When LaNi2P2 in I4/mmm, no. 139 (under 6 GPa pressure) is calculated with vdW-DF2, the volume per atom is 16.2 Å3/atom. Measurements on LaNi2P2 (I4/mmm) at ambient pressure find a volume of 15.47 Å³/atom (diffraction).